First-principles data

Task: estimate the DFT (PBE) result for IrAl₂ (space group P4/mmm) (+2% biaxial strain parallel to (001)).
Answer: atomic volume 17.8 Å³ per atom

Q: What does DFT (PBEsol) give for Cr₆Cu₂CN (space group Fm-3m) (+3.6% biaxial strain parallel to (111))?
A: The atomic volume is 11.0 Å³ per atom.

Q: What does r2SCAN meta-GGA give for SrPbTi2O6 (space group P4/mmm) (-1% biaxial strain in the (001) plane)?
A: The cell parameter a is 3.881 Å, the length of lattice vector c is 7.905 Å, the D_calc is 6.787 g/cm³, the mean NN distance is 2.108 Å, the smallest first-neighbour distance of strontium is 2.740 Å and the longest Sr bond length in the first coordination shell is 2.744 Å.

Task: estimate the DFT (PBEsol) result for MnZnS2 (space group Cm) (remark: doubtful).
Answer: average electron effective mass 1.18 m0

Experimentally, Al2GaN3 (alloy, P63mc) has a refractive index of 2.176 (film, in the basal plane, prism coupling at 632.8 nm).
Task: estimate the r2SCAN meta-GGA result for Al2GaN3 (space group P3m1).
Answer: lowest zone-center optical phonon frequency (negative if imaginary) 95.21 cm⁻¹, orientationally averaged electronic relative permittivity εr,∞ 4.564, orientationally averaged refractive index in the long-wavelength limit 2.136 and signed birefringence (nε − nω) 0.036

Q: What does DFT-LDA give for Ta₂WMoS₈ (space group Pmm2) (-3% biaxial strain parallel to (010))?
A: The D(E) averaged from about 0.4 eV below to about 0.4 eV above EF is 0.435 states/eV per atom.

Q: What does LAK give for RhNiAl2 (space group P4/mmm) (remark: doubtful: it includes the strain energy of another functional's geometry)?
A: The E_form is -0.82 eV per atom.

Q: What does r2SCAN meta-GGA give for LaRu₂Si₂ (space group I4/mmm)?
A: The lowest zone-center optical phonon frequency (negative if imaginary) is 120.3 cm⁻¹.

Q: What does DFT (PBE) give for Ag2HfWS6 (space group R3)?
A: The calculated band gap is 0.26 eV.

In experiments on unstrained Sr2NiWO6 (I4/m), the volume is 12.22 Å³/atom (diffraction).
Q: What does DFT (PBEsol) give for cubic Sr₂NiWO₆ (space group Fm-3m) (-0.8% biaxial strain parallel to (111))?
A: The atomic volume is 11.9 Å³ per atom.

Q: What does DFT (PBE) give for Rb3K3Cu2O2 (space group P-4m2)?
A: The lowest zone-center optical phonon frequency (negative if imaginary) is 29.42 cm⁻¹.

Task: estimate the PET-OMat-S (machine-learned potential) result for ZrNbCN (space group R3m).
Answer: E_form -1.11 eV per atom